Task: estimate the DFT (LDA) result for Tl2PtBr5F (#107).
Answer: enthalpy of formation -1.0 eV atom⁻¹

Q: What does DFT (LDA) give for Nb3Te (#223)?
A: The enthalpy of formation is -0.2 eV atom⁻¹.

Q: What does PET-OMAD-S (machine-learned potential) give for Ba2HgIn (#225)?
A: The enthalpy of formation is -0.5 eV atom⁻¹.

Task: estimate the SevenNet-l3i5 (machine-learned potential) result for YScIrNi (F-43m).
Answer: enthalpy of formation -0.7 eV atom⁻¹

Task: estimate the BLYP result for SrMgScPt2 (I-4m2).
Answer: enthalpy of formation -1.2 eV atom⁻¹

Q: What does hybrid DFT (HSE06) give for ScPd2Cu (#123) (remark: doubtful: it includes the strain energy of another functional's geometry)?
A: The enthalpy of formation is -0.8 eV atom⁻¹.

Q: What does hybrid DFT (HSE06) give for CaPdCu2 (#160)?
A: The enthalpy of formation is -0.3 eV atom⁻¹.

Q: What does DFT (PBEsol) give for Zr2AgIn (Pmmm)?
A: The enthalpy of formation is -0.2 eV atom⁻¹.

Q: What does hybrid DFT (HSE06) give for NbAg5 (P4/mmm)?
A: The enthalpy of formation is 0.1 eV atom⁻¹.

Q: What does BEEF-vdW give for HfTi2N (Cmmm)?
A: The enthalpy of formation is -1.0 eV atom⁻¹.

Q: What does DFT (r2SCAN) give for LaInN (P4/nmm)?
A: The enthalpy of formation is -0.8 eV atom⁻¹.

Task: estimate the DFT (LDA) result for TiMo3N4 (P-3m1).
Answer: enthalpy of formation -1.1 eV atom⁻¹

Task: estimate the hybrid DFT (HSE06) result for ScNi5 (#65) (remark: doubtful).
Answer: enthalpy of formation -0.3 eV atom⁻¹

Q: What does hybrid DFT (HSE06) give for Hf2GaP (#194)?
A: The enthalpy of formation is -0.9 eV atom⁻¹.

Task: estimate the DFT (PBEsol) result for Sr3Bi2Se6 (#166) (remark: doubtful: it includes the strain energy of another functional's geometry).
Answer: enthalpy of formation -1.3 eV atom⁻¹

Task: estimate the TPSS result for MoTe2 (molybdenum ditelluride) (#187) (remark: doubtful: it includes the strain energy of another functional's geometry).
Answer: enthalpy of formation -0.3 eV atom⁻¹
Measurements on MoTe2 (P21/m) find a formation enthalpy of -84 kJ/mol (powder, 298.15 K, quoted from O'Hare and Hope).